Calculated properties

- CoSi2 in I4/mmm: PBEsol volume per atom 11.7 Å3/atom [lab value: CoSi2 (Fm-3m): volume 12.87 Å³/atom (diffraction)]
- Ta2MoSi6 in C222: PBEsol volume per atom 14.0 Å3/atom
- Ge2Si3Sn in P3m1: PBEsol volume per atom 23.2 Å3/atom
- TiO2 in P3221, +0.75% biaxial strain in the (0001) plane: PBEsol volume per atom 19.8 Å3/atom [lab value: unstrained TiO2 (P42/mnm): volume 10.39 Å³/atom (diffraction)]
- BiCuOTe in P4/nmm, biaxial ε_∥ = -0.5%, (001) plane: MS2 volume per atom 18.9 Å3/atom
- Hf2TiO6 in I4/mmm: PET-OMAD-S (machine-learned potential) volume per atom 10.1 Å3/atom
- cubic perovskite KMnF3 in Pm-3m: r²SCAN (remark: not the ground state) volume per atom 14.6 Å3/atom [lab value: volume 14.68 Å³/atom (240 K, diffraction)]
- O6PbSr2Zr in Fm-3m, pressurized to 7.5 GPa: SCAN volume per atom 14.1 Å3/atom
- AuGaScY in P-43m, biaxial ε_∥ = +1.6%, (001) plane: PBEsol volume per atom 20.7 Å3/atom
- HfO6Pb2Ru in P4/mmm, pressurized to 3 GPa: MACE-MPA-0 (machine-learned potential) volume per atom 13.4 Å3/atom
- AlFePtRh in Pmmm, pressurized to 3 GPa: PBEsol volume per atom 13.3 Å3/atom
- ordered Si0.5Ge0.5 in Pm, uniaxial strain ε = +1.6% along [010]: PBE volume per atom 22.3 Å3/atom
- CdMgO3Zn in P3m1, biaxial ε_∥ = +1%, (11-20) plane: SevenNet-0 (machine-learned potential) volume per atom 11.3 Å3/atom
- ordered Na0.5Li0.5Sn2As2 in P2/m, biaxial ε_∥ = -1.6%, (001) plane: PBE volume per atom 25.1 Å3/atom
- ordered Sn0.5Ge0.5O in P4/nmm: rev-vdW-DF2 volume per atom 16.0 Å3/atom
- ordered MoS1.75Se0.25 in Cm, biaxial ε_∥ = +1.6%, (100) plane: r2SCAN+D3(BJ) volume per atom 18.7 Å3/atom
- K3Sb2Cl9 in P321, -3% biaxial strain in the (0001) plane: r²SCAN volume per atom 31.0 Å3/atom
- Si2Ti in Fm-3m: r²SCAN volume per atom 17.4 Å3/atom [lab value: Si2Ti (Fddd): volume 14.14 Å³/atom (diffraction)]
- As2MgSn in Ima2: PBE volume per atom 34.7 Å3/atom
- GaN3Sc2 in Immm: LDA volume per atom 10.4 Å3/atom
- ordered W0.5Mo0.5Si2 in C2/m, uniaxial strain ε = -3% along [001]: PBEsol volume per atom 13.1 Å3/atom
- ordered KTa0.5Nb0.5O3 in P4mm, uniaxial strain ε = -1.5% along [100]: PET-MAD-S 1.6 (machine-learned potential) volume per atom 12.9 Å3/atom
- CN2Ta6 in P312, uniaxial strain ε = +1.2% along [0001]: LDA volume per atom 13.1 Å3/atom
- ordered Hf0.75Zr0.25O2 in Amm2, biaxial ε_∥ = -0.8%, (100) plane: r²SCAN volume per atom 10.9 Å3/atom
- ordered Sr0.5Ca0.5TiO3 in P4mm: PBEsol volume per atom 11.7 Å3/atom
- MnNiPdPt in Pmmm, pressurized to 8 GPa: PET-OMat-S (machine-learned potential) volume per atom 13.2 Å3/atom
- ordered Cd0.5Zn0.5Se in R3m: Stillinger-Weber (force field) volume per atom 25.1 Å3/atom
- In2N8Sc5Y in R3m, uniaxial strain ε = +3% along [11-20]: r²SCAN volume per atom 12.3 Å3/atom
- CdHgSe2 in P3m1, -1.2% uniaxial strain along [1-100]: PET-OMAD-S (machine-learned potential) volume per atom 28.4 Å3/atom
- NbWS4 in Cm, -4.5% uniaxial strain along [010]: optB88-vdW volume per atom 18.5 Å3/atom
- TaWNbP3 in Cm: PBEsol volume per atom 15.1 Å3/atom
- Co3NiSi8 in I4/mmm: PET-OMat-S (machine-learned potential) volume per atom 12.8 Å3/atom